First-principles data

1. Ag₂AuTi (I4/mmm): HSEsol magnetic moment 0.22 μB per atom
2. CrGa₂S₄ (P3̄m1), (0001) biaxial strain, ε = -1.5%: hybrid DFT (HSE06) magnetic moment 0.57 μB per atom
3. SrCrF6 (P312), on the lattice of SrMoF6: DFT-PBEsol magnetic moment 0.25 μB per atom
4. B₂FeInO₆ (R3̄): PBEsol+SOC (remark: not the ground state) magnetic moment 0.50 μB per atom
5. Y4Ti4Pb3Ge (I4mm): hybrid DFT (HSE06) magnetic moment 0.22 μB per atom
6. MoCo3 (Pm-3m): DFT (LDA) magnetic moment 0.16 μB per atom
7. FeRh₂Zr₃ (P4/mmm): WC magnetic moment 0.12 μB per atom
8. TiNbO4 (I-4m2), +2% uniaxial strain along [001]: hybrid DFT (HSE06) magnetic moment 0.16 μB per atom
9. NaNiO2 (P21/c): vdW-DF-C09 magnetic moment 0.25 μB per atom
10. Ni₃Pd (I4/mmm): BLYP magnetic moment 0.58 μB per atom [experiment: Ni0.75Pd0.25 (alloy, Fm-3m): saturation moment per atom = 0.59 μB]
11. Ca₂FeNPt (P4/mmm): DFT (r2SCAN) magnetic moment 0.62 μB per atom
12. CoPdNi4 (F-43m): WC (remark: doubtful) magnetic moment 0.75 μB per atom
13. D022 Pt₃V (I4/mmm), +1.5% [110] uniaxial strain: SOGGA11 magnetic moment 0.00 μB per atom [experiment: unstrained Pt3V (I4/mmm): saturation moment per atom = 0.025 μB (4.2 K, high-field magnetization to 150 kOe)]
14. CoS₆V₂ (C2/m), with the lattice vectors of MnV₂S₆: rev-vdW-DF2 magnetic moment 0.06 μB per atom
15. CoNiPt₄ (P4/mmm): DFT-PBEsol magnetic moment 0.67 μB per atom
16. AgCo₃NbNi (R3m), (0001) biaxial strain, ε = +0.75%: DFT (r2SCAN) magnetic moment 0.70 μB per atom
17. Fe₂Si (P3̄m1), (0001) biaxial strain, ε = +0.5%: PBEsol+SOC magnetic moment 0.67 μB per atom
18. CrMn₂Pd (Fm3̄m): WC magnetic moment 2.50 μB per atom
19. F₆NO₂Ru (Cmmm), pressure: 1.5 GPa: r²SCANh magnetic moment 0.30 μB per atom
20. Sr2Mn3As2O2 (I-4m2): PBEsol+U magnetic moment 0.54 μB per atom
21. MnS2 (R-3m): LDA (VWN) magnetic moment 0.96 μB per atom
22. Co₂IrTi (P4/mmm), with the lattice vectors of TiIrPt₂: rMS-RPBEl magnetic moment 0.71 μB per atom
23. Mn2Ge (I4/mmm): hybrid DFT (HSE06) magnetic moment 2.84 μB per atom
24. Mn2InC2 (Cmmm): AM05 (remark: not the ground state) magnetic moment 1.14 μB per atom